Simulation summary

DFT-LDA run on CdCl2 (R-3m), sheet, 3 layers finished: calculated E_gap = 3.40 eV; vs observed: bulk CdCl2 (R-3m): band gap = 6.4 eV (single crystal, near-normal-incidence reflectance)